Calculated properties

Within MACE-MPA-0 (machine-learned potential), trigonal MgCd$_{2}$PAs in P3m1 (remark: without LO-TO splitting) is found to have a top optical phonon of 202 cm⁻¹.
wurtzite cadmium selenide was studied in r2SCAN (remark: without LO-TO splitting), where its top optical phonon equals 184 cm⁻¹.
C11b Hf$_{2}$Cu was studied in PET-MAD-S 1.6 (machine-learned potential) (remark: without LO-TO splitting), where its top optical phonon equals 160 cm⁻¹.
Within PBEsol, sodium chloride (constrained to the NaBr lattice) (remark: without LO-TO splitting) is found to have a top optical phonon of 97 cm⁻¹. Measurements on NaCl (Fm-3m) find a highest zone-centre phonon of 164 cm⁻¹ (film, far-infrared transmission).
Se in P3121 was studied in PBEsol+D3 (remark: without LO-TO splitting), where its top optical phonon equals 202 cm⁻¹. As measured, Se (trigonal, P3121) has a highest zone-centre phonon of 237 cm⁻¹ (A1 Raman).
Within PET-OMat-S (machine-learned potential), tetragonal barium tritelluride in P$\bar{4}$2$_{1}$m (+2.4% [100] uniaxial strain) (remark: without LO-TO splitting) is found to have a top optical phonon of 138 cm⁻¹.
Within MACE-MPA-0 (machine-learned potential), TaZrTi2Si4 in Pm (remark: without LO-TO splitting) is found to have a top optical phonon of 401 cm⁻¹.
Within PBEsol, orthorhombic ordered AlP$_{0.25}$As$_{0.75}$ in Pmm2 ((001) biaxial strain, ε = +2%) (remark: without LO-TO splitting) is found to have a top optical phonon of 403 cm⁻¹.
monoclinic Ge$_{2}$Si in C2/m was studied in PBE (remark: without LO-TO splitting), where its top optical phonon equals 453 cm⁻¹.
Within r2SCAN, an atomically thin sheet of aluminum chloride (in-plane strain: +3%, biaxial) (remark: without LO-TO splitting) is found to have a top optical phonon of 474 cm⁻¹.
Within PET-OMat-S (machine-learned potential), tetragonal ordered Hf$_{0.8}$Zr$_{0.2}$C in I4/mmm (remark: without LO-TO splitting) is found to have a top optical phonon of 600 cm⁻¹.
Within EAM (force field), hcp Ru in P63/mmc (+2.25% biaxial strain in the (0001) plane) (remark: without LO-TO splitting) is found to have a top optical phonon of 340 cm⁻¹.
hexagonal tantalum nitride in P6$_{3}$/mmc was studied in PBEsol (remark: without LO-TO splitting), where its top optical phonon equals 679 cm⁻¹.
monoclinic CoRh in C2/m was studied in MACE-MPA-0 (machine-learned potential) (remark: without LO-TO splitting), where its top optical phonon equals 215 cm⁻¹.
SnSi7C8 in P3m1 (-3% uniaxial strain along [0001], other dimensions held) was studied in PBEsol (remark: without LO-TO splitting), where its top optical phonon equals 983 cm⁻¹.
Within r2SCAN, tetragonal NiAl$_{2}$ in I4/mmm (+6.75% [001]/[100] shear strain) (remark: without LO-TO splitting) is found to have a top optical phonon of 457 cm⁻¹.
Within CHGNet 0.3.0 (machine-learned potential), tetragonal WTiO$_{4}$ in P$\bar{4}$2$_{1}$m (remark: doubtful: it relaxed to a cell whose proportions differ from the given one's by over 8%; without LO-TO splitting) is found to have a top optical phonon of 567 cm⁻¹.
Within MACE-MPA-0 (machine-learned potential), LiLaSn2O6 in P4/mmm (remark: without LO-TO splitting) is found to have a top optical phonon of 744 cm⁻¹.
Within PBE, rhombohedral gadolinium orthogallate in R3c (remark: without LO-TO splitting) is found to have a top optical phonon of 647 cm⁻¹.
Within PBE, B2 CuZn (under 10 GPa pressure) (remark: without LO-TO splitting) is found to have a top optical phonon of 228 cm⁻¹.
Within LDA, graphite (carbon) in P6$_{3}$/mmc (remark: without LO-TO splitting) is found to have a top optical phonon of 1561 cm⁻¹. Experiment gives C (P63/mmc) a highest zone-centre phonon of 1588 cm⁻¹ (graphite, E2u intralayer mode, IR active, infrared reflectance).
Within PET-MAD-S 1.6 (machine-learned potential), hexagonal Ti$_{2}$WC$_{2}$Si in P6$_{3}$mc (remark: without LO-TO splitting) is found to have a top optical phonon of 649 cm⁻¹.
Within PET-OMAD-S+D3(BJ) (machine-learned potential), rhombohedral LaGaO3 in R-3c (+2.4% biaxial strain in the (0001) plane, other dimensions held) (remark: without LO-TO splitting) is found to have a top optical phonon of 615 cm⁻¹.
Within MACE-MPA-0 (machine-learned potential), hexagonal BaZrIr$_{6}$Si$_{4}$ in P6/mmm (remark: without LO-TO splitting) is found to have a top optical phonon of 455 cm⁻¹.